Simulation summary

RbCuZrS3 [Cmcm, orthorhombic] | BLYP | calculated band gap: 0.70 eV [experimental value: band gap = 1.44 eV (diffuse reflectance)]
P2Se5 [P21/c, monoclinic], geometry from r2SCAN plus rVV10 nonlocal correlation | G0W0 from r2SCAN | calculated least direct gap: 2.32 eV
BaMn2P2 [I4/mmm, tetragonal] | r2SCANh | elastic constant C33: 90.8 GPa | elastic constant C44: 24.8 GPa | elastic constant C66: 40.0 GPa
chalcopyrite AgGaTe2 | DFT (PBE) | formation energy: -0.29 eV per atom [experimental value: formation enthalpy = -119.6 kJ/mol (298 K, EMF)]
CuSO4·5H2O [P-1, triclinic] | PBE0 | formation energy: -1.12 eV per atom [experimental value: formation enthalpy = -2279.7 kJ/mol for CuSO4(H2O)5 (chalcanthite, 298 K)]
Ti3GeC2 [P63/mmc, hexagonal] | DFT (PBE) | bulk modulus: 175 GPa [experimental value: bulk modulus = 179 GPa (anvil cell compression)]
zabuyelite (Li2CO3) [C2/c] | MS2 | volume: 9.6 Å³ per atom [experimental value: volume = 9.73 Å³/atom (diffraction)]
Ca4GdO(BO3)3 [Cm] | revPBE | elastic constant C33: 144 GPa | elastic constant C44: 29.9 GPa | elastic constant C66: 46.9 GPa
rock-salt EuO | hybrid DFT (HSE06) | lattice constant a: 5.123 Å [experimental value: a = 5.14 Å (NaCl type, 298 K)]
CsCl-type CsAu, r2SCAN-optimized structure | G0W0 from r2SCAN | calculated band gap: 2.40 eV [experimental value: optical gap = 2.6 eV (optical absorption)]
filled skutterudite LaFe4Sb12 | PET-OMat, Reuss's bound at 300 K, on a structure that the potential relaxed and DFT didn't | bulk modulus: 79 GPa [experimental value: bulk modulus = 89 GPa (skutterudite, 298 K, 99% dense)]
CuAl2O4 spinel | DFT (PBEsol) | formation energy: -2.32 eV per atom [experimental value: formation enthalpy = -1823 kJ/mol, or -2.6984 eV/atom (298 K)]